Computed values

Ta$_5$Re [#123] was studied in r2SCAN+rVV10, where its mean atomic volume equals 17.2 Å^3/atom.
Within PBEsol, In$_2$NP [#160] is found to have a mean atomic volume of 20.1 Å^3/atom.
Within PET-OMat-S (machine-learned potential), NaMgSb [F-43m] (remark: without LO-TO splitting) is found to have a maximum zone-center phonon frequency (no LO-TO splitting) of 193 cm^-1.
MnCo$_2$Ga$_3$ [#123] (-2.4% (110) biaxial strain) was studied in HLE17, where its density of states N(E) averaged over approximately E$_F$ ± 0.2 eV equals 0.546 states/eV per atom, its electron spin polarization in an energy window around E$_F$ equals -5.68 % and its highest spin moment of any atom equals 3.416 μ_B.
CaAg$_2$GeS$_4$ [#23] (under uniaxial strain of +0.75% in the [100] direction) was studied in MS0, where its strain energy E$_s$ equals 0.317 meV atom⁻¹ and its stress along the uniaxial loading direction (positive for tension) equals 0.548 GPa.
Within optPBE-vdW, PtCuAl [#44] is found to have a density of states N(E) averaged over approximately E$_F$ ± 0.2 eV of 0.299 states/eV per atom, an average electron speed at the Fermi level of 9.141 10⁵ m/s, a direction-averaged ω$_p$ of 7.069 eV and a mean ρ$_0$ × λ over crystal directions of 9.471 10⁻¹⁶ Ω m².
Ag$_4$CuAl$_5$ [#123] was studied in HSE06 (remark: doubtful: it includes the strain energy of another functional's geometry), where its enthalpy of formation equals -0.02 eV per atom.
Within HSE06, Al$_4$PAsSb$_2$ [#38] is found to have a hole eff. mass (directional harmonic avg.) of 0.238 m_0.
KNa$_2$Au$_3$P$_2$ [#166] was studied in r2SCAN, where its mean atomic volume equals 23.3 Å^3/atom.
Hf$_4$S$_5$Te$_3$ [#6] (under uniaxial strain of +1.6% in the [100] direction) was studied in rVV10, where its lowest optical phonon frequency at Γ (imaginary shown as negative) equals 18.36 cm^-1.
Cu3Rb2KAs2 [R-3m] was studied in N12 (remark: doubtful), where its effective mass of electrons equals 0.46 m_0.
Within PET-OMAD-S (machine-learned potential), Ga$_2$S$_2$Te [#109] (under uniaxial strain of -1.5% in the [100] direction) is found to have a strain energy E$_s$ of 1.161 meV atom⁻¹ and a stress along the uniaxial loading direction (positive for tension) of -1.016 GPa.
Na$_2$LaBiTeS$_3$ [#6] (under uniaxial strain of +1% in the [001] direction) was studied in r2SCAN+rVV10+SOC, where its calculated bandgap energy equals 1.60 eV.
W$_2$SnS$_3$Se$_3$ [#8] (-1.6% (001) biaxial strain) was studied in rVV10, where its lowest optical phonon frequency at Γ (imaginary shown as negative) equals 45.41 cm^-1.
Ir$_2$CuZn [#99] (+1.5% [100] uniaxial strain, lateral dimensions fixed) was studied in LDA, where its calculated bandgap energy equals 0.00 eV.
Mo$_2$N [#194] was studied in PET-MAD-S 1.6 (machine-learned potential), where its mean atomic volume equals 11.9 Å^3/atom. Measurements on Mo2N (I41/amd) find a volume of 11.76 Å³/atom (diffraction).
SrAlInSnO$_6$ [#146] was studied in SOGGA, where its ε$_∞$ (isotropic average) equals 4.274, its isotropically averaged refractive index n(λ → ∞) equals 2.067 and its birefringence n$_∥$ − n$_⊥$ relative to the optic axis equals -0.013.
Ni$_{10}$SnSb [#12] was studied in PBEsol, where its calculated bandgap energy equals 0.00 eV.
Within r2SCAN+D3(BJ), BeZnSe2 [Pna21] is found to have a calculated bandgap energy of 3.17 eV.
Within r2SCAN+D3(BJ)-ATM, SrInO$_6$I [#149] (constrained to the RaInO$_6$I lattice) is found to have a lowest optical phonon frequency at Γ (imaginary shown as negative) of 73.08 cm^-1, an ε$_∞$ (isotropic average) of 3.072 and an isotropically averaged refractive index n(λ → ∞) of 1.753.
BaSeI [#12] was studied in BLYP+D3, where its mean atomic volume equals 39.3 Å^3/atom.
Within HSE06, AlGa3N2AsSb [Pmm2] is found to have a calculated bandgap energy of 0.00 eV.
Within PBEsol, Hf$_2$Zr$_2$CN$_3$ [#99] is found to have a B$_0$ of 267 GPa.
Mo2WMn6Pt3 [C2/m] was studied in PBEsol, where its theoretical density equals 13.86 g/cm^3, its avg. NN distance r$_{NN}$ equals 2.605 angstrom, its lattice parameter along the a axis equals 8.945 angstrom, its b equals 5.367 angstrom, its c-axis length equals 6.451 angstrom and its lattice parameter β (conventional cell) equals 93.17 °.
GeTe$_2$ [#43] (-3% (001) biaxial strain) was studied in r2SCAN (remark: without LO-TO splitting), where its maximum zone-center phonon frequency (no LO-TO splitting) equals 265 cm^-1.
Within PBEsol, Cd$_4$Mg$_2$Se$_5$Te [#156] (at a pressure of 0.5 GPa) (remark: without LO-TO splitting) is found to have a maximum zone-center phonon frequency (no LO-TO splitting) of 293 cm^-1.
Within PBEsol, LiInZrSe$_3$ [#11] is found to have a Hill shear modulus of 20.44 GPa, a Hill-averaged Young's modulus of 50.45 GPa, a Poisson's ratio (Hill) of 0.234, an aggregate compressional wave velocity V$_P$ of 3.352 km/s, a S-wave velocity of the polycrystalline material of 1.975 km/s and a Debye temperature from elastic constants of 226.7 K.
Within r2SCAN, MgIn$_2$ZnF$_6$ [#225] is found to have a mean atomic volume of 13.7 Å^3/atom.
NbCu2 [P6/mmm] was studied in MACE-MPA-0 (machine-learned potential), where its Hill shear modulus equals 59.84 GPa, its Hill-averaged Young's modulus equals 161.7 GPa, its C$_{11}$ equals 294.4 GPa, its C$_{12}$ equals 119.5 GPa, its C$_{13}$ equals 128.2 GPa and its C$_{33}$ equals 289.4 GPa.
BaZrCu [#129] was studied in PBEsol, where its C$_{33}$ equals 55.06 GPa, its C$_{44}$ equals 16.43 GPa, its direction-averaged ω$_p$ equals 3.263 eV, its ħω_p,ab equals 3.631 eV, its mean ρ$_0$ × λ over crystal directions equals 13.12 10⁻¹⁶ Ω m² and its ρλ perpendicular to the c-axis equals 10.70 10⁻¹⁶ Ω m².
D019 Fe3Sn [P63/mmc] (-0.5% uniaxial strain along [1-100]) was studied in r2SCAN, where its lattice parameter along the a axis equals 5.464 angstrom, its c-axis length equals 4.356 angstrom, its theoretical density equals 8.412 g/cm^3, its avg. NN distance r$_{NN}$ equals 2.540 angstrom, its shortest Sn–neighbor distance in the first coordination shell equals 2.736 angstrom and its first-shell Sn bond distance (max.) equals 2.782 angstrom. As measured, unstrained Fe3Sn (P63/mmc) has a = 5.462, c = 4.354 Å (powder X-ray diffraction).
Pd$_2$Si [#225] was studied in HISS, where its mean atomic volume equals 15.1 Å^3/atom. As measured, Pd2Si (P-62m) has a volume of 13.94 Å³/atom (diffraction).